When Sr3Au3Al2 in Cmcm is calculated with r2SCAN, the cell volume per atom is 25.8 Å^3/atom.
We ran HSEsol on B1 BaO (remark: without LO-TO splitting) and found that its highest-frequency Γ mode without LO–TO splitting is 106 cm-1. In experiments on it, the highest zone-centre phonon is 146 cm⁻¹ (infrared TO mode).
When Li<sub>2</sub>LaGe<sub>2</sub> in I4/mmm is calculated with r2SCAN, the magnetization M is 0.00 μ_B/atom.
When AgRhTe<sub>4</sub> in P2<sub>1</sub>/c is calculated with r2SCAN+rVV10, the E<sub>f</sub> is -0.27 eV per atom.
We ran r2SCAN+U+rVV10 on CrP<sub>3</sub>O<sub>9</sub> in Cc (remark: the magnetic order is undecided) and found that its maximum local moment m<sub>max</sub> is 2.42 μB, its saturation magnetisation μ_0M_s is 0.23 T and its energy change from FM to the most stable non-FM ordering is -1 meV per magnetic atom.
We ran r2SCAN on Tl3ErSe3 in No. 148 and found that its ρ is 7.50 g/cm3 and its E<sub>compound</sub> − E<sub>competing</sub> phases is 52 meV atom⁻¹.
We ran r2SCAN on the (010) surface of TiGe2 in Cmcm (remark: on the Ti side of (010), next to Ti) and found that its DFT-r2SCAN energy of side-by-side H<sub>2</sub>O dissociation products is -1.09 eV.
We ran r2SCAN on a (11-21)-oriented surface of CeNiZn in P-62m and found that its specific surface energy is 1.14 J/m².
We ran r2SCAN on Ni2In-type Zr<sub>2</sub>Al and found that its E<sub>f</sub> is -0.39 eV per atom.
We ran r2SCAN+U on Rb<sub>2</sub>Zn<sub>2</sub>Mo<sub>3</sub>O<sub>12</sub> in P2<sub>1</sub>/c and found that its theoretical smallest valence-to-conduction band separation at the same k-point is 3.95 eV and its theoretical electronic band gap E<sub>g</sub> with SOC included is 3.93 eV.
We ran r2SCAN+rVV10 on CrB-type NbB and found that its E<sub>f</sub> is -0.87 eV per atom.
We ran r2SCAN on hydrogen in an interstitial position in NdPt<sub>2</sub>B in P6<sub>2</sub>22 (remark: 4f moments left out) and found that its binding energy of a single interstitial H atom is -0.44 eV, its effective volume of one added hydrogen atom is 3.8 Å^3 and its net cell magnetic moment change ΔM for one added H atom is 0.00 μB.
When Mg<sub>2</sub>V<sub>4</sub>O<sub>9</sub> in C2/c is calculated with r2SCAN+U, the theoretical electronic band gap is 1.01 eV.
When CuTaS<sub>3</sub> in Pnma is calculated with r2SCAN+rVV10, the cell volume per atom is 19.4 Å^3/atom. Experimentally, it has a volume of 19.80 Å³/atom (diffraction).
When LaMgSi2 in I41/amd is calculated with r2SCAN, the shear modulus is 58 GPa and the E is 138 GPa.
We ran r2SCAN+rVV10 on Ge<sub>5</sub>TeSe<sub>4</sub> in Cm and found that its ρ is 5.60 g/cm3, its E<sub>compound</sub> − E<sub>competing</sub> phases is 57 meV atom⁻¹ and its E<sub>coh</sub> is 3.51 eV per atom.
We ran r2SCAN on a (02-21)-oriented surface of HfMoC<sub>2</sub> in R3m and found that its specific surface energy is 2.94 J/m².
We ran r2SCAN on BeZnSi<sub>2</sub>As<sub>4</sub> in I-4 and found that its E<sub>f</sub> is -0.28 eV per atom.
When ZrMoCr in Imma is calculated with r2SCAN, the bulk modulus K is 148 GPa.
We ran r2SCAN+rVV10 on a (1 1 0)-oriented surface of Ag<sub>2</sub>In<sub>2</sub>GeSe<sub>6</sub> in Cc (remark: may be polar) and found that its specific surface energy is 0.45 J/m².
We ran r2SCANh on Ga2GeS in I-42d and found that its theoretical electronic band gap is 1.71 eV.
We ran r2SCAN on ThMn<sub>4</sub>Al<sub>8</sub> in I4/mmm and found that its maximum local moment m<sub>max</sub> is 2.93 μB, its saturation magnetisation μ_0M_s is 0.00 T, its abs(P(E<sub>F</sub>)) is 0.00 % and its energy change from FM to the most stable non-FM ordering is -8 meV per magnetic atom.
When Sc<sub>3</sub>MoO<sub>6</sub> in R-3 is calculated with r2SCAN+U+rVV10, the ρ is 4.53 g/cm3 and the E<sub>compound</sub> − E<sub>competing</sub> phases is 20 meV atom⁻¹.
We ran HSE06 on MgAl<sub>2</sub>GeN<sub>4</sub> in Pmn2<sub>1</sub> and found that its theoretical electronic band gap is 4.88 eV.
We ran r2SCAN+rVV10 on In<sub>2</sub>AsSe in P4/mmm and found that its cell volume per atom is 23.4 Å^3/atom.
When NdCoSi in P4/nmm is calculated with r2SCAN (remark: 4f moments left out), the maximum local moment m<sub>max</sub> is 0.87 μB, the saturation magnetisation μ_0M_s is 0.00 T, the abs(P(E<sub>F</sub>)) is 0.00 % and the energy change from FM to the most stable non-FM ordering is -11 meV per magnetic atom.
We ran r2SCAN on a neutral O vacancy in ErRuAsO in P4/nmm (O-rich) and found that its formation enthalpy is 6.14 eV.
When Co7Ir in Fm-3m is calculated with r2SCAN, the maximum local moment m<sub>max</sub> is 2.02 μB, the saturation magnetisation μ_0M_s is 1.80 T, the abs(P(E<sub>F</sub>)) is 50 % and the energy change from FM to the most stable non-FM ordering is 138 meV per magnetic atom.
When Sc2Fe3Ru in P63/mmc is calculated with r2SCAN, the average formation energy E<sub>f</sub> for a vacancy set is 2.77 eV.
We ran r2SCAN+rVV10 on TeSe<sub>2</sub> in R-3m and found that its cell volume per atom is 28.1 Å^3/atom.
When Y6GaSe3S2 in C2/m is calculated with r2SCAN+rVV10, the shear modulus is 51 GPa and the E is 128 GPa.
When Ca<sub>3</sub>Ga<sub>2</sub>O<sub>6</sub> in P2<sub>1</sub>/c is calculated with r2SCAN, the magnetization M is 0.00 μ_B/atom.